Computed values

| Formula | Symmetry | Case | Functional | Calculated electronic band gap [eV] | measured |
|---|---|---|---|---|---|
| hexagonal Ru₂BC | P6̄m2 | - | hybrid DFT (HSE06) | 0.00 | - |
| hexagonal FeAl₆Ge₂ | P6̄2m | - | DFT (LDA) | 0.00 | - |
| tetragonal ordered CsZn₀.₅Cd₀.₅As | P4̄m2 | - | M11-L | 0.37 | - |
| monoclinic YLuGe₂O₇ | C2 | - | hybrid DFT (HSE06) | 5.75 | - |
| rhombohedral BaAl₂ZrO₆ | R32 | at 6 GPa | HSE06@PBE | 5.02 | - |
| monoclinic gallium antimonate | C2/m | +2.25% shear deformation between [010] and [001] | evGW@r2SCAN | 4.36 | - |
| tetragonal Cr₇Ru | I4/mmm | - | optB86b-vdW+SOC | 0.00 | - |
| SrAu4Sb4 | I4/m | - | r2SCAN+SOC | 0.00 | - |
| tetragonal ordered Ag₂Ga₂.₅Al₀.₅ | P4/mmm | - | MS-B86bl | 0.00 | - |
| Mg2BeCd3Te6 | P3m1 | -1.5% biaxial strain in the (0001) plane, other dimensions held | hybrid DFT (HSE06) | 2.02 | - |
| Rb2MgIBr3 | Immm | at 1.5 GPa | GW (G0W0 from HSE06) | 6.11 | - |
| NiZn2In | P63/mmc | - | WC | 0.00 | - |
| cubic CdSb₂ | Pa3̄ | - | hybrid DFT (HSE06) | 0.00 | - |
| hcp Cr | P63/mmc | - | r2SCAN-L | 0.00 | Cr (Im-3m): band gap = 0 eV (a metal, no gap) |
| monoclinic AgBi₂F₈ | C2/m | at 10 GPa | DFT-PBEsol | 0.00 | - |
| orthorhombic CH₄N₂Se | Pmc2₁ | at 1 GPa | TASK | 3.85 | - |
| monoclinic WSSe | Pm | uniaxial strain ∥ [001]: +1.5% | r2SCAN+rVV10 | 1.10 | WSSe (P3m1): optical gap = 1.89 eV (film, 1 layer, 4 K, reflectance contrast and photoluminescence) |
| orthorhombic Mg₂InSbN₄ | Pmn2₁ | - | evGW@r2SCAN | 2.44 | - |
| rhombohedral In₂Al₅P₅N₂ | R3m | - | hybrid DFT (HSE06) | 0.00 | - |
| hexagonal Co₃Pt | P6̄m2 | - | r2SCAN+rVV10 | 0.00 | - |
| monoclinic SnPb₅SeTe₅ | Cm | - | hybrid DFT (HSE06) | 0.95 | - |
| cassiterite (tin(IV) oxide) | - | - | PBEsol+D3(BJ) | 0.68 | band gap = 3.5 eV (rutile) |
| rhombohedral La₃Fe₂Co₆Ni | R3̄m | - | DFT-PBEsol | 0.00 | - |
| tetragonal Zn₂SeO | P4̄m2 | - | DFT (LDA) | 0.67 | - |
| orthorhombic SrLaNaSTe₂ | Cmcm | - | hybrid DFT (HSE06) | 1.79 | - |
| ScZrP2 | Fd-3m | - | DFT (r2SCAN) | 0.00 | - |
| rhombohedral Ge₂S₃H₂ | R3̄ | ε_biax = +1.5% in the (0001) plane, all other strains zero | DFT (LDA) | 2.41 | - |
| TiOsFeAl | F-43m | +1.2% biaxial strain in the (001) plane | OFR2 | 0.00 | - |
| rhombohedral Ga₃AlNSb₃ | R3m | - | hybrid DFT (HSE06) | 0.00 | - |
| tetragonal PbGeTe₆ | P4/mmm | +2.4% isotropic strain within the (110) plane | hybrid DFT (HSE06) | 0.00 | - |
| cubic cadmium monosulfide | F4̄3m | uniaxial strain ∥ [110]: +1% | PBE0 | 2.60 | unstrained CdS (sphalerite, F-43m): band gap = 2.42 eV (298 K) |
| tetragonal Cs₃NbO₄ | I4̄2m | - | DD-r2SCANH | 6.31 | - |